We ran PET-OMat-S (machine-learned potential) on Ta₂NbHfN₄ (Pmm2, no. 25) and found that its ΔH_f is -1.28 eV per atom.
We ran HSE03 on InVO₂ (R3̄m, no. 166) ([0001]–[11̄00] shear strain: +3%) and found that its total magnetic moment per atom is 0.50 μB/atom.
We ran MACE-MPA-0 (machine-learned potential) on AlGaO₂ (Cc, no. 9) and found that its mixing enthalpy with respect to Imm2 GaO and Imm2 AlO is -42.35 meV/atom.
When SnZnTe2 (P3m1) is calculated with rVV10, the V/N is 34.5 Å3/atom.
When Y₂ScCu (P4mm, no. 99) is calculated with LDA, the DOS within ~0.2 eV of E_F is 1.287 states/eV per atom and the ⟨v_F⟩ is 2.598 10⁵ m/s.
In experiments on unstrained NiTiO3 (R-3), the saturation moment per atom is 0.446 μB (in a saturating field, 1.5 K, pulsed-field magnetisation). We ran B3LYP on ilmenite NiTiO₃ (uniaxial strain ε = -1.5% along [0001]) (remark: not the ground state) and found that its total magnetic moment per atom is 0.40 μB/atom.
When MgNiCuZn (F4̄3m, no. 216) (under 2.5 GPa) is calculated with HSE06, the DOS within ~0.2 eV of E_F is 0.311 states/eV per atom and the ⟨v_F⟩ is 10.57 10⁵ m/s.
We ran HSE06 on Pb3CdSnS5 (R3m) and found that its ΔH_f is -0.53 eV per atom.
As measured, unstrained Cu2CdSnS4 (tetragonal, I-42m) has a band gap of 1.39 eV. When stannite Cu₂CdSnS₄ (I4̄2m, no. 121) (uniaxial strain ε = -1.2% along [001]) is calculated with LAK, the calculated band gap is 0.55 eV.
When Zn₆S₃Se₂Te (P31m, no. 157) is calculated with r2SCAN, the calculated minimum vertical band gap is 1.685 eV.
We ran HSE06 on Ba₂Zn₃CdO₆ (C2, no. 5) and found that its V/N is 14.0 Å3/atom.
When Si7C5 (P31m) is calculated with LDA, the estimated Vickers hardness (empirical correlation) is 22.39 GPa, the polycrystalline P-wave velocity is 11.19 km/s, the polycrystalline shear wave velocity is 6.905 km/s and the Debye temperature from elastic wave velocities is 1007 K.
We ran PET-OMat-S (machine-learned potential) on PbB2Se4 (I422) and found that its average κ_L at 300 K is 2.501 W/(m·K), its κ_ph(300 K) perpendicular to the c axis is 0.573 W/(m·K), its lattice thermal conductivity parallel to c (300 K) is 6.356 W/(m·K) and its lattice thermal conductivity (κ_xx + κ_yy + κ_zz)/3 at 300 K with one isotope per element is 2.688 W/(m·K).
We ran HSE06 on CsY2TlSe4 (P-6m2) and found that its V/N is 30.8 Å3/atom.
We ran PET-MAD-S 1.6 (machine-learned potential) on Pb₃MgS₄ (R3̄m, no. 166) and found that its minimum optical phonon frequency ω_min at the Γ point (imaginary modes negative) is 37.61 cm⁻¹.
We ran M06 on ZnGa2SiN4 (I-42m) and found that its calculated band gap is 4.63 eV.
When L21 TiCo₂Ga (+4.5% equibiaxial strain in (001), other strain components zero) is calculated with WC, the DOS within ~0.2 eV of E_F is 0.475 states/eV per atom, the ⟨v_F⟩ is 2.781 10⁵ m/s, the spin polarization near the Fermi level is 78.25 % and the largest on-site spin moment is 0.629 μB.
We ran HSE06 on Mo₄SnGeC₂ (P6̄m2, no. 187) (with the lattice vectors of Mo₄AlGeC₂) and found that its DOS within ~0.2 eV of E_F is 0.432 states/eV per atom.
In experiments on unstrained Li2O (Fm-3m), the electronic permittivity is 2.68 (infrared reflectivity) and the refractive index is 1.644 (at 589 nm, handbook value). When Li2O (Fm-3m) (+0.8% biaxial strain in the (110) plane) is calculated with PBEsol, the minimum optical phonon frequency ω_min at the Γ point (imaginary modes negative) is 423.0 cm⁻¹, the average electronic part of the relative permittivity is 2.948 and the polarization-averaged long-wavelength refractive index is 1.717.
Experiment gives unstrained Bi2Te2Se (kawazulite, rhombohedral tetradymite-type, R-3m) a band gap of 0.3 eV (single crystal, 295 K, infrared reflectance with Kramers-Kronig analysis). When kawazulite (Bi₂Te₂Se) ([112̄0]–[11̄00] shear strain: +3.6%) is calculated with DD-r²SCANH, the calculated minimum vertical band gap is 0.639 eV.
When PdMn₇ (Fm3̄m, no. 225) is calculated with r2SCAN, the DOS within ~0.2 eV of E_F is 0.869 states/eV per atom, the spin polarization near the Fermi level is -61.71 % and the largest on-site spin moment is 3.845 μB.
When SrIn₂I₄ (C2/m, no. 12) (-2.4% biaxial strain parallel to (010)) is calculated with r²SCAN50, the calculated minimum vertical band gap is 4.956 eV.
Experiment gives Ca3GeO (Imma) an optical gap of 0.8 eV (from a Tauc plot for a direct gap, at room temperature, by diffuse reflectance, on a pressed powder). When cubic antiperovskite Ca3GeO (Pm-3m) (+0.75% uniaxial strain along [001]) is calculated with SCAN0, the calculated minimum vertical band gap is 1.330 eV, the strain energy is 0.413 meV/atom and the σ_uniaxial (tensile > 0) is 0.886 GPa.
We ran r2SCAN on Ni₃AgAu₂In₆ (R3̄, no. 148) (+1.5% biaxial strain parallel to (0001)) and found that its DOS within ~0.4 eV of E_F is 0.444 states/eV per atom, its strain energy is 3.985 meV/atom and its mean biaxial stress (tension positive) is 2.155 GPa.